{"compound": "realgar (arsenic(II) sulfide)", "space_group": "P2_1/c, No. 14", "method": "r2SCAN+rVV10", "energy of formation [eV per atom]": -0.2, "experimental value": "formation enthalpy -34.5 kJ/mol for AsS (at 298 K, by fluorine bomb calorimetry)"}
{"compound": "Sc3AsS2", "space_group": "Immm, No. 71", "method": "phonons alone in r2SCAN, at 300 K", "mean free path of electrons at 300 K in r2SCAN, with any correction for spin-orbit coupling [nm]": 5.5, "phonon-limited resistivity at 300 K [μΩ cm]": 22.36}